Computed values

DFT (PBE) predicts that the (11-20) facet of In4As3Sb [P3m1] (6.7 Å thick layer) has a valence band maximum below the vacuum level of 5.05 eV.
HSE06@PBE predicts that a (100) thin film of BaHCl (approximately 9 Å thick) has a valence band maximum below the vacuum level of 5.57 eV.
r2SCAN meta-GGA gives a 2D sheet of BiSbS2Te a valence band maximum below the vacuum level of 6.23 eV.
DFT-LDA predicts that a 2D sheet of molysite (FeCl3) [R-3] (N = 2 layers) (remark: not the ground state) has a valence band maximum below the vacuum level of 7.07 eV.
PBE+D3(BJ) predicts that the (100) facet of SnGeO4 [P-421m] (6.9 Å thick layer) has a valence band maximum below the vacuum level of 7.80 eV.
DFT (PBE) predicts that the (11-20) facet of SnGe2SeTe2 [P3m1] (4.2 Å thick layer) has a valence band maximum below the vacuum level of 4.77 eV.
revTPSS gives the (110) surface of diamond cubic Si [Fd-3m] (11.5 Å film, hydrogen-capped) a valence band maximum below the vacuum level of 4.76 eV.
r2SCAN meta-GGA predicts that the (100) facet of Ga3PAs2 [Imm2] (5.9 Å thick layer) has a valence band maximum below the vacuum level of 5.38 eV.
rSCAN gives a sheet of MgH4ZnO4 a valence band maximum below the vacuum level of 4.26 eV.
r2SCAN meta-GGA predicts that a (001) film of SrS (about 9 Å thick, with Pb for the outermost Sr) has a valence band maximum below the vacuum level of 4.59 eV.
DFT (PBE) gives the (100) facet of Si5C [I-4m2] (5.4 Å thick hydrogen-passivated film) a valence band maximum below the vacuum level of 4.15 eV.
DFT (PBEsol) gives the (11-20) facet of hexagonal InN (7.1 Å thick layer) a valence band maximum below the vacuum level of 5.41 eV.
LDA+U gives the (100) surface of Bi2NbVO8 [I-4m2] (7.4 Å film) a valence band maximum below the vacuum level of 7.52 eV.
revPBE gives the (11-20) facet of CuPt-type Ga2AsSb (6.2 Å thick layer) a valence band maximum below the vacuum level of 4.55 eV.
DFT (PBEsol) gives the (10-10) facet of wurtzite ZnO (8.5 Å thick layer) a valence band maximum below the vacuum level of 5.89 eV. Experiment gives it an ionisation energy of 7.82 eV ((10-10) face).
DFT (PBE) predicts that the (11-20) facet of YCuOTe [P3m1] (4.0 Å thick layer) has a valence band maximum below the vacuum level of 4.46 eV.
HSE06@PBE predicts that a 2D sheet of WMoS2Se2 [Cm] (N = 3 layers) (remark: doubtful) has a valence band maximum below the vacuum level of 4.03 eV.
r²SCAN+D4 gives a 2D sheet of Sb2Se3 [Pnma] (1 ML) a valence band maximum below the vacuum level of 5.34 eV. Measurements on Sb2Se3 (orthorhombic, Pbnm setting, Pnma) find an ionisation energy of 5.13 eV ((100) face, XPS valence band edge and secondary electron cut-off).
r2SCAN meta-GGA gives the (11-20) facet of LiCuS [P63/mmc] (7.8 Å thick layer) a valence band maximum below the vacuum level of 5.54 eV.
DFT-LDA predicts that the (100) facet of In3Ga2PAs4 [Imm2] (6.3 Å thick layer) has a valence band maximum below the vacuum level of 5.03 eV.
r²SCAN+D3(BJ)-ATM predicts that a 2D sheet of Pt3S2Se4 [C2/m] (N = 2 layers) has a valence band maximum below the vacuum level of 5.57 eV.
HSE06 hybrid DFT gives the (11-20) surface of GeSi3 [P3m1] (7.7 Å film, hydrogen-capped) a valence band maximum below the vacuum level of 5.25 eV.
revPBE predicts that the (010) facet of Li2AgCl3 [Immm] (10.5 Å thick layer) has a valence band maximum below the vacuum level of 5.66 eV.
PBE+D3 predicts that the (001) facet of K4NaCl5 [I4/m] (12.3 Å thick layer) has a valence band maximum below the vacuum level of 6.25 eV.
DFT (PBEsol) predicts that the (100) facet of ScInN2 [C2/m] (13.7 Å thick layer) has a valence band maximum below the vacuum level of 4.20 eV.
DFT (PBE) gives the (0001) surface of alpha-Ga2O3 [R-3c] (6.7 Å film) a valence band maximum below the vacuum level of 7.34 eV.
HSE06@PBE gives the (010) facet of AgTlTe [Pnma] (4.9 Å thick layer) a valence band maximum below the vacuum level of 4.17 eV.
PBEsol+D3 gives the (311) facet of α-Li2O (12.6 Å thick layer) a valence band maximum below the vacuum level of 4.23 eV.
DFT-LDA predicts that the (110) facet of Pb2SSe [P4mm] (9.2 Å thick layer) has a valence band maximum below the vacuum level of 4.92 eV.
HSE03 gives the (10-10) facet of TlBiTe2 [R-3m] (6.6 Å thick layer) (remark: doubtful: the step to a band edge, which was taken from another method's bands, may not hold here) a valence band maximum below the vacuum level of 4.60 eV.
DFT (PBE) gives the (001) facet of NaCl-type LuN (9.5 Å thick layer) a valence band maximum below the vacuum level of 3.28 eV.
DFT-LDA gives the (11-20) facet of Cs6O2ICl [P-6m2] (16.2 Å thick layer) a valence band maximum below the vacuum level of 2.42 eV.